| compound | space group | case | measured | method | remark | cell volume per atom [Å³ per atom] |
|---|---|---|---|---|---|---|
| Ni2InSb | Pmn21 | - | - | DFT-PBE | - | 17 |
| BaSrHfSnO6 | F-43m, No. 216 | periodic 1/1 multilayer | - | SevenNet-0 (machine-learned potential) | - | 14 |
| Zr2CN | P-3m1, No. 164 | periodic 1/1 multilayer | - | TPSS | - | 13 |
| TaNbS2Se2 | P3m1 | 2 + 2 superlattice | - | PBE+D3(BJ) | - | 19 |
| delafossite ScAgO2 | R-3m | - | - | DFT-r2SCAN | - | 14 |
| Cs4PdPtC4 | P-3m1, No. 164 | periodic 1/1 multilayer | - | DFT-PBE | - | 30 |
| Cd2TeSe | P3m1, No. 156 | - | - | MACE-MPA-0 (machine-learned potential) | - | 34 |
| CrNi3 | Pmmn, No. 59 | - | - | AM05 | not the ground state; doubtful | 10 |
| β-cristobalite silica | Fd-3m, No. 227 | - | volume 15.04 Å³/atom (diffraction) | DFT-r2SCAN | - | 17 |
| 2H-CuAlO2 | P63/mmc | - | volume 9.99 Å³/atom (diffraction) | MACE-MPA-0 (machine-learned potential) | - | 10 |
| InGaSbBi | P3m1 | 3 + 3 superlattice | - | DFT-PBEsol | - | 33 |
| L10 CoPt | P4/mmm, No. 123 | periodic 1/1 multilayer | CoPt (P4/mmm): volume 13.34 Å³/atom (diffraction) | EAM (force field) | - | 13 |